[r2SCANh] chalcopyrite CuInSe2: K0 = 62 GPa [observed: bulk modulus 53.6 GPa (chalcopyrite)]
[r2SCAN+D3] double perovskite Cs2TlAgBr6: ΔHf = -1.22 eV atom⁻¹
[r2SCAN+rVV10] cubic Laves phase ZrCo2: net magnetization = 0.67 μB/atom
[revPBE+D3] B1 KCl: K0 = 17 GPa [observed: bulk modulus 18.2 GPa]
[PBE+D3] Ba-I: mean atomic volume = 59.6 A^3/atom [observed: volume 63.44 Å³/atom (300 K, diffraction)]
[revTPSS] Ti2AlN [P63/mmc]: single-crystal elastic constant C33 = 303 GPa, single-crystal elastic constant C44 = 136 GPa, single-crystal elastic constant C66 = 129 GPa
[revTPSS] rock-salt BaTe: a-axis lattice constant = 7.038 Å [observed: a = 6.99 Å (rock-salt, 298 K)]
[PBE] spinel FeCr2S4 [Fd-3m]: net magnetization = 0.29 μB/atom [observed: saturation moment per atom 0.227 μB (spinel)]
[r2SCAN+rVV10] LuCo3B2 [P6/mmm]: mean atomic volume = 10.4 A^3/atom [observed: volume 10.77 Å³/atom (diffraction)]
[PBE+D3] K3CdB5O10 [P21/c]: mean atomic volume = 14.0 A^3/atom [observed: volume 13.75 Å³/atom (296 K, diffraction)]
[revPBE+D3] CsCl-type PdAl: ΔHf = -0.90 eV atom⁻¹ [observed: PdAl (phase not stated): formation enthalpy -180 kJ/mol]
[PBEsol] wolframite-type MnMoO4: mean atomic volume = 10.7 A^3/atom [observed: MnMoO4 (C2/m): volume 14.23 Å³/atom (diffraction)]
[G0W0@HSE06] PbBiO2Cl [Cmcm], on the r2SCAN structure: calculated energy band gap = 3.77 eV [observed: optical gap 2.45 eV (at an unstated temperature, by diffuse reflectance, on a powder)]
[rev-vdW-DF2] zinc-blende AlP: calculated energy band gap = 1.60 eV [observed: band gap 2.43 eV]
[r2SCAN] Eu3Fe5O12 [Ia-3d]: modulus of elasticity in shear (isotropic) = 71.5 GPa, effective isotropic Young modulus Y = 185 GPa, effective isotropic Poisson ratio = 0.297, single-crystal elastic constant C11 = 254 GPa, single-crystal elastic constant C12 = 102 GPa, single-crystal elastic constant C13 = 102 GPa [observed: shear modulus 74.5 GPa (garnet, 298 K, Hill average of single-crystal stiffnesses), Young's modulus 192.6 GPa (garnet, 298 K, Hill average of single-crystal stiffnesses), Poisson's ratio 0.293 (garnet, 298 K, Hill average of single-crystal stiffnesses), C11 251 GPa (garnet), C12 107 GPa (garnet, single crystal, 300 K)]
[PBEsol] ferberite (FeWO4): ΔHf = -1.81 eV atom⁻¹ [observed: formation enthalpy -1155 kJ/mol (298 K)]
[optB88-vdW] BN [F-43m] (remark: without LO-TO splitting): top zone-centre optical mode = 1023 cm⁻¹ [observed: highest zone-centre phonon 1056 cm⁻¹ (zinc blende (cubic), Raman scattering)]
[BEEF-vdW] CsGdHgSe3 [Cmcm] (remark: in its own antiferromagnetic order): net magnetization = 0.00 μB/atom
[B3LYP] pyrite-type OsTe2: mean atomic volume = 23.1 A^3/atom [observed: volume 21.81 Å³/atom (diffraction)]
[vdW-DF3-opt2] diopside (CaMgSi2O6): single-crystal elastic constant C33 = 263 GPa, single-crystal elastic constant C44 = 79.3 GPa, single-crystal elastic constant C66 = 75.9 GPa
[HSE06+D3] BaCuB2O5 [C2]: a-axis lattice constant = 6.452 Å, unit cell dimension b = 9.124 Å, lattice constant c = 3.932 Å, ∠(a, c) = 96.26 ° [observed: a = 6.485, b = 9.165, c = 3.971 Å (on the paper's own axes)]
[HSEsol] Ca2InNbO6 [P21/c] (remark: of the electrons alone, at long wavelengths): optical index n = 2.03, n_max − n_min = 0.0220
[HSE06, corrected for spin-orbit coupling] YbAgGe [P-62m]: ΔHf = -0.43 eV atom⁻¹
[r2SCAN+rVV10, corrected for spin-orbit coupling] rock-salt YbS [Fm-3m]: ΔHf = -2.50 eV atom⁻¹ [observed: formation enthalpy -97.9 kcal/mol (298 K)]
[r2SCAN+D3] L12 ZrRh3: longitudinal sound speed = 6.06 km/s, transverse speed of sound = 3.37 km/s, characteristic Debye temperature Θ = 451 K [observed: Debye temperature 436 K (calorimetric)]
[vdW-DF3-opt2] RbPb2Cl5 [P21/c]: mean atomic volume = 27.7 A^3/atom
[optB86b-vdW] PbCrO4 [P21/c]: ΔHf = -1.81 eV atom⁻¹ [observed: formation enthalpy -915 kJ/mol, or -1.58 eV/atom (monoclinic)]
[r2SCAN0] InBr3 [C2/m]: ΔHf = -1.09 eV atom⁻¹ [observed: formation enthalpy -97.2 kcal/mol, or -1.05 eV/atom (298 K)]
[MS2] hexagonal Ti5Si3: mean atomic volume = 15.3 A^3/atom [observed: volume 15.57 Å³/atom (diffraction)]
[PBE] ThOTe [P4/nmm]: ΔHf = -2.61 eV atom⁻¹
[HSEsol] brucite Mg(OH)2 [P-3m1] (remark: of the electrons alone, at long wavelengths): optical index n = 1.58, n_max − n_min = 0.00696 [observed: refractive index 1.57 (brucite, at 589 nm, single value), size of the birefringence 0.021 (brucite)]
[vdW-DF3-opt2] TiFe [Pm-3m]: longitudinal sound speed = 7.02 km/s, transverse speed of sound = 3.82 km/s, characteristic Debye temperature Θ = 540 K [observed: Debye temperature 529 K (CsCl type, Mossbauer lattice temperature from 78-295 K slope, bare Fe atom mass assumed, 57Fe Mossbauer recoil-free fraction)]